Within HSE06, Zr6CSb in R-3, rhombohedral is found to have a DOS near EF (about ±0.2 eV) of 0.324 states/eV per atom, a Hill shear modulus of 61.82 GPa, an E_Hill of 157.6 GPa, an elastic constant C11 of 201.5 GPa, an elastic constant C12 of 69.16 GPa and an elastic constant C13 of 75.22 GPa.
zirconium monosilicide (ZrSi) in F-43m, cubic was studied in r2SCAN, where its theoretical density equals 3.500 g/cm³, its mean nearest-neighbour distance equals 2.639 Å, its unit cell dimension a equals 6.095 Å and its shortest Zr–X distance (X any atom) equals 2.639 Å. When ZrSi (phase not stated) is measured, the density is 5.56 g/cm³ (X-ray).
TlRb2KCl6 in R-3, rhombohedral was studied in HSE06, where its calculated direct gap Eg,dir equals 3.874 eV, its orientationally averaged effective hole mass (harmonic average) equals 2.435 m₀, its Hill shear modulus equals 4.39 GPa, its E_Hill equals 11.96 GPa, its Poisson's ratio (Voigt–Reuss–Hill average) equals 0.363 and its longitudinal sound speed in the polycrystalline material equals 2.567 km s⁻¹.
Within r2SCAN, AlAuZr in P63/mmc, hexagonal (-1.5% axial strain in the [11-20] direction) is found to have an average strain perpendicular to the loading direction of 0.568 %.
Within PBEsol, AgW5 in Cmmm, orthorhombic (+2% (001) biaxial strain) is found to have a lowest optical phonon frequency at Γ (imaginary shown as negative) of -68.75 cm^-1.
Within LDA+SOC, BaPdAgZn in R3m is found to have a DOS near EF (about ±0.2 eV) of 0.425 states/eV per atom and an average vF of 5.502 10⁵ m/s.
Ga3AlCaO7 in P1, triclinic was studied in r2SCAN (remark: doubtful: the cell isn't fully relaxed), where its average volume per atom equals 13 Å3/atom.
Rb2HCl in P4/mmm, tetragonal was studied in r2SCAN, where its Hill shear modulus equals 8.35 GPa, its E_Hill equals 21.11 GPa, its max. Γ phonon freq. (computed cell) equals 432.3 cm^-1, its energy of mixing ΔE_mix (reference states: RbCl and RbH, both in space group Fm-3m) equals 26.82 meV atom⁻¹, its Poisson's ratio (Voigt–Reuss–Hill average) equals 0.264 and its longitudinal sound speed in the polycrystalline material equals 3.177 km s⁻¹.
Ti3TeSe5 in P31m was studied in LDA (remark: doubtful: it includes the strain energy of another functional's geometry), where its formation energy equals -1.1 eV per atom.
BN in F-43m (+4.5% shear strain between [110] and [001]) was studied in r2SCAN (remark: without LO-TO splitting), where its highest phonon wavenumber at q = 0 (without LO–TO splitting) equals 1105 cm^-1. Experimentally, unstrained BN (zinc blende, F-43m) has a highest zone-centre phonon of 1055 cm⁻¹ (UV Raman).
Within PET-OMat-S (machine-learned potential), AlGaB2N4 in Amm2, orthorhombic (-0.75% (001) biaxial strain) (remark: without LO-TO splitting) is found to have a highest phonon wavenumber at q = 0 (without LO–TO splitting) of 928 cm^-1.
Within PET-OMAD-S (machine-learned potential), CuAgZnPd in P4mm, tetragonal (remark: without LO-TO splitting) is found to have a highest phonon wavenumber at q = 0 (without LO–TO splitting) of 212 cm^-1.
Be4CdS2Se3 in Imm2, orthorhombic (+1.5% axial strain in the [010] direction) was studied in PET-OMat-S (machine-learned potential), where its strain-induced change in total energy equals 1.384 meV atom⁻¹ and its applied uniaxial stress (σ > 0 for tension) equals 1.609 GPa.
Cu2In4SbPS4 in C222 was studied in N12-SX, where its calculated bandgap equals 0.6 eV.
RaNa4P2 in R-3m, rhombohedral was studied in HSE06, where its average volume per atom equals 26 Å3/atom.
Within PBEsol, CdInBiTe in R3m is found to have an elastic constant C44 of 12.71 GPa, a Poisson's ratio (Voigt–Reuss–Hill average) of 0.328, a longitudinal sound speed in the polycrystalline material of 2.968 km s⁻¹, a transverse sound velocity vt of the polycrystalline aggregate of 1.503 km s⁻¹ and a Debye characteristic temperature from elastic data of 151.8 K.